First-principles data

formula	space group	system	experiment	functional	remark	volume [A^3/atom]
Cu2ZnSiSe2.5S1.5	Pmn21, #31	random solid solution	-	r²SCAN	-	20
InCrF3	C2/m, #12	-	-	r2SCAN+U+rVV10	-	15
Al2Si2O5(OH)4	Cc, #9	-	volume 9.67 Å³/atom (12 K, diffraction)	r2SCAN+rVV10	-	10
Mg(Ta0.357Bi0.643)2O6	P42/mnm, #136	random solid solution	-	r²SCAN	-	12
WO3	P4/nmm	-	volume 13.83 Å³/atom (diffraction)	r²SCAN	-	14
Sr2Mg0.75Ca0.25WO6	I4/m, #87	random solid solution	-	r²SCAN	The cell didn't keep the structure that is given, since the atoms of one kind of site moved 0.30 Å together, so its values are those of a distorted form	13
SrPb2P2	R-3m, #166	-	-	r2SCAN+rVV10	-	28
Fe0.5Mo0.5	Im-3m, #229	random solid solution	-	r²SCAN	-	14
anti-K2NiF4-type Ca4Bi2O	-	-	-	r2SCAN+rVV10	-	26
BaCaCuO3	Immm	random alloy	-	r²SCAN	-	15
barium monoferrite (BaFe2S4)	I4/m	-	-	r²SCAN	-	23
Zr2NiP2	P63/mmc, #194	-	-	r²SCAN	-	16